B1 YAs | DFT (r2SCAN) | formation energy -1.82 eV/atom [expt.: formation enthalpy -324 kJ/mol (298 K, thermochemical tables)]
Hf2ZrN4 [Pnma] | DFT (r2SCAN) | formation energy -1.86 eV/atom